1. spinel FeV$_2$O$_4$: PBE0 magnetic moment 1.1 μB/atom [measured: saturation moment per atom 0.151 μB (spinel, 4 K)]
2. distorted rutile MoO$_2$: revPBE volume 11 Å³/atom [measured: volume 10.96 Å³/atom (diffraction)]
3. 2H-MoSe2 (P63/mmc): MS2 elastic constant C33 11.8 GPa, elastic constant C44 6.5 GPa, elastic constant C66 66.3 GPa [measured: C33 54.9 GPa (femtosecond pump-probe), C44 18.8 GPa (single crystal, micro-Brillouin light scattering), C66 71 GPa (single crystal, micro-Brillouin light scattering)]
4. delafossite CuGaO$_2$: GGA-PBE (remark: the highest polar mode's) TO phonon at Γ 586 cm⁻¹
5. CaC2-type BaO$_2$: r²SCAN electronic permittivity 3.36
6. h-LuMnO$_3$ (P6$_3$cm, No. 185): r2SCANh spin moment of Mn 3.22 μB [measured: ordered moment 3.7 μB (hexagonal, for Mn, 4.2 K)]
7. LuNiSi$_3$ (Cmmm, No. 65): vdW-DF-cx volume 16 Å³/atom
8. CrB-type NbB (Cmcm): optB88-vdW lattice constant a 3.314 Å, lattice constant b 8.764 Å, lattice constant c 3.171 Å [measured: a = 3.298, b = 8.724, c = 3.166 Å (diffraction, on the paper's own axes)]
9. gahnite (ZnAl$_2$O$_4$): HSE lattice constant a 8.081 Å [measured: a = 8.085 Å (gahnite, spinel, 299 K, X-ray diffraction)]
10. LaRu4Sb12 (Im-3): HSEsol formation energy -0.5 eV/atom
11. Bi$_2$Ge$_3$O$_9$ (P6$_3$/m, No. 176): PBE+D3 calculated least direct gap 2.99 eV
12. szomolnokite (FeSO$_4$·H$_2$O): revPBE isotropic shear modulus 21.6 GPa, isotropic Young's modulus 54.6 GPa, isotropic Poisson's ratio 0.265, elastic constant C11 85.6 GPa, elastic constant C12 44.5 GPa, elastic constant C13 19.5 GPa
13. orthorhombic perovskite LaGaO$_3$: rev-vdW-DF2 isotropic shear modulus 79.8 GPa, isotropic Young's modulus 205 GPa, isotropic Poisson's ratio 0.285, elastic constant C11 236 GPa, elastic constant C12 96.2 GPa, elastic constant C13 102 GPa
14. fluorite-type SrCl2 (Fm-3m): r2SCAN0 formation energy -2.9 eV/atom [measured: formation enthalpy -828.9 kJ/mol (cubic, 298 K)]
15. cementite (Fe$_3$C): vdW-DF2 formation energy 0.2 eV/atom [measured: formation enthalpy 25.1 kJ/mol, or 0.065 eV/atom (298 K)]
16. rock-salt BaO: r2SCANh static dielectric constant 52 [measured: static permittivity 34 (dielectric measurement up to radio frequencies)]